DFT results

We ran PET-OMAD-S (machine-learned potential) on bismuth monotelluride (space group #225) and found that its atomic volume is 32.6 Å³/atom. As measured, BiTe (Fm-3m) has a volume of 33.85 Å³/atom (diffraction).